Simulation summary

Zn2HfSnO6 (space group R3), uniaxially strained by -1.5% along [0001] by SevenNet-l3i5 (machine-learned potential) => atomic volume 11.7 Å³/atom
silicon(IV) oxide (SiO2) (space group P6222), +0.5% (0001) biaxial strain by DFT (PBE) => atomic volume 14.1 Å³/atom [experimental value: unstrained SiO2 (P6222): volume 13.23 Å³/atom (diffraction)]
Th2N2BrCl (space group P21/m), +3% (001) biaxial strain by MACE-MPA-0 (machine-learned potential) => atomic volume 21.6 Å³/atom
SrEuRu4Al6 (space group P6/mmm) by DFT (PBEsol) => atomic volume 17.6 Å³/atom
PtHg2 (space group P4/mmm), uniaxially strained by -1.5% along [110] by DFT (r2SCAN) => atomic volume 22.5 Å³/atom [experimental value: unstrained PtHg2 (P4/mmm): volume 21.33 Å³/atom (diffraction)]
yttrium indate (YInO3) (space group R32) by DFT (LDA) => atomic volume 13.3 Å³/atom [experimental value: YInO3 (P63cm): volume 13.86 Å³/atom (diffraction)]
ZrHfO4 (space group Pnc2) by DFT (PBEsol) => atomic volume 12.2 Å³/atom
PtAl3 (space group P4/mmm) by DFT (PBEsol) => atomic volume 15.4 Å³/atom
WHfTe4 (space group P3m1) by rev-vdW-DF2 => atomic volume 27.6 Å³/atom
bismuth oxytelluride (Bi2O2Te) (space group R3m), P = 8 GPa by rev-vdW-DF2 => atomic volume 19.1 Å³/atom
Ga2S2Se (space group P-3m1) by PBE+D3(BJ) => atomic volume 22.7 Å³/atom
InScAl2N4 (space group Cm) by vdW-DF2 => atomic volume 13.7 Å³/atom
Hf3W3Al2C4 (space group P3m1) by optB86b-vdW => atomic volume 13.4 Å³/atom
YSc4Al2N7 (space group I4mm), -1.6% (100) biaxial strain by DFT (PBE) => atomic volume 11.1 Å³/atom
Fe3Co (space group P4/mmm) by PET-OMat-S (machine-learned potential) => atomic volume 11.5 Å³/atom
SnPb2S3 (space group I4/mmm), uniaxially strained by -0.75% along [001] by PET-OMAD-S (machine-learned potential) => atomic volume 24.9 Å³/atom
GeSiN2O (space group Cc), +1.5% biaxial strain in the (100) plane by DFT (PBE) => atomic volume 13.5 Å³/atom
antiperovskite Ca3SnO (space group Pm-3m), -0.75% (001) biaxial strain by MACE-MPA-0+D3(BJ) (machine-learned potential) => atomic volume 22.0 Å³/atom [experimental value: unstrained Ca3SnO (Pm-3m): volume 22.59 Å³/atom (diffraction)]
AgInAu2Sn (space group P3m1) by SevenNet-0 (machine-learned potential) => atomic volume 22.5 Å³/atom
NiCrO4 (space group Cmcm) by CHGNet 0.3.0 (machine-learned potential) (remark: doubtful: the cell may not be fully relaxed) => atomic volume 12.1 Å³/atom [experimental value: volume 11.51 Å³/atom (diffraction)]
CV2 (space group P-3m1) by MACE-MPA-0 (machine-learned potential) => atomic volume 10.9 Å³/atom [experimental value: CV2 (Pbcn): volume 10.99 Å³/atom (diffraction)]
wurtzite gallium monoarsenide by DFT (PBEsol) => atomic volume 22.7 Å³/atom [experimental value: GaAs (F-43m): volume 22.59 Å³/atom (diffraction)]
L12 Pt3Fe (space group Pm-3m) by DFT (PBE) (remark: not the ground state) => atomic volume 14.9 Å³/atom [experimental value: volume 14.42 Å³/atom (diffraction)]
baddeleyite titanium(IV) oxide, P = 6 GPa by DFT (PBE) => atomic volume 9.6 Å³/atom [experimental value: TiO2 (P21/c) at ambient pressure: volume 8.68 Å³/atom (diffraction)]